Computed values

* LaNiRhAs2 (P4/nmm): DFT-r2SCAN enthalpy of formation -0.97 eV atom⁻¹
* Cs$_2$SnF$_4$ (Fmm2): DFT-r2SCAN enthalpy of formation -2.72 eV atom⁻¹
* Mg$_2$TlPb (Fm-3m): DFT-r2SCAN enthalpy of formation -0.05 eV atom⁻¹
* LiBaPbSn (Cmcm): DFT-r2SCAN enthalpy of formation -0.62 eV atom⁻¹
* Li4Ti11B6O12 (P321): DFT-r2SCAN enthalpy of formation -2.37 eV atom⁻¹
* LiScBe$_2$Ge$_2$ (P6$_3$/mmc): DFT-r2SCAN enthalpy of formation -0.37 eV atom⁻¹
* ThSeS (Pnma): r2SCAN+rVV10 enthalpy of formation -2.25 eV atom⁻¹
* TlRh$_3$Te$_2$ (P6/mmm): DFT-r2SCAN enthalpy of formation -0.10 eV atom⁻¹
* AlPSe4 (I222): r2SCAN+rVV10 enthalpy of formation -0.45 eV atom⁻¹
* Tl$_3$NbO$_4$ (Ama2): DFT-r2SCAN enthalpy of formation -1.70 eV atom⁻¹
* Na$_3$PO$_2$S$_2$ (Pca2$_1$): r2SCAN+rVV10 enthalpy of formation -1.75 eV atom⁻¹
* Si(CN$_2$)$_2$ (P-4n2): r2SCAN+rVV10 enthalpy of formation -0.22 eV atom⁻¹
* Pd$_2$ZrTe$_2$ (I-42d): r2SCAN+rVV10 enthalpy of formation -0.75 eV atom⁻¹
* MgTiO(PO$_4$)F (P2$_1$2$_1$2$_1$): DFT-PBEsol enthalpy of formation -2.82 eV atom⁻¹
* Ga(NH3)F3 (Aem2): r2SCAN+rVV10 enthalpy of formation -1.75 eV atom⁻¹
* Na$_2$Zn(N$_3$)$_4$ (I-42m): DFT-r2SCAN enthalpy of formation 0.14 eV atom⁻¹
* ThCoIn$_5$ (P4/mmm): DFT-r2SCAN enthalpy of formation -0.25 eV atom⁻¹
* LiLuIn$_2$ (Fm-3m): DFT-r2SCAN enthalpy of formation -0.42 eV atom⁻¹
* Na$_2$LiNbSe$_4$ (C2): r2SCAN+rVV10 enthalpy of formation -1.15 eV atom⁻¹
* Sr2(TeO3)Br2 (P1): DFT-r2SCAN enthalpy of formation -2.14 eV atom⁻¹
* davemaoite (CaSiO$_3$) (Pm-3m): DFT-r2SCAN enthalpy of formation -3.08 eV atom⁻¹ [measured: CaSiO3 (wollastonite, P-1): formation enthalpy -1567.3 kJ/mol (298 K)]
* CuAuSn2 (P-3m1): DFT-r2SCAN enthalpy of formation -0.08 eV atom⁻¹
* BN (P-6m2): DFT-r2SCAN enthalpy of formation -1.38 eV atom⁻¹ [measured: BN (hexagonal (graphite-like), P63/mmc): formation enthalpy -254 kJ/mol, or -1.32 eV/atom]
* LiRaBr3 (R-3c): r2SCAN+rVV10 enthalpy of formation -2.18 eV atom⁻¹
* AgWO$_3$(OH)·H$_2$O (P2$_1$): r2SCAN+rVV10 enthalpy of formation -1.41 eV atom⁻¹
* Ge(SeO$_3$)$_2$ (Pa-3): r2SCAN+D4 enthalpy of formation -1.15 eV atom⁻¹
* CaB$_6$ (Pm-3m): DFT-r2SCAN enthalpy of formation -0.48 eV atom⁻¹ [measured: formation enthalpy -28.6 kcal/mol (298 K)]
* HfSiS (P4/nmm): r2SCAN+rVV10 enthalpy of formation -1.30 eV atom⁻¹
* TlInPo (P-3m1): r2SCAN+rVV10 enthalpy of formation -0.18 eV atom⁻¹
* Pt$_2$Al (Pnma): r2SCAN+rVV10 enthalpy of formation -0.89 eV atom⁻¹ [measured: Pt2Al (Pmma): formation enthalpy -264 kJ/mol, or -0.9121 eV/atom (quoted from the de Boer 1988 and Pretorius 1991 compilations)]
* Sc$_2$ZrO$_5$ (P-1): DFT (LDA) enthalpy of formation -3.83 eV atom⁻¹
* Zn$_4$SbBr$_5$ (Pmm2): r2SCAN+rVV10 enthalpy of formation -0.73 eV atom⁻¹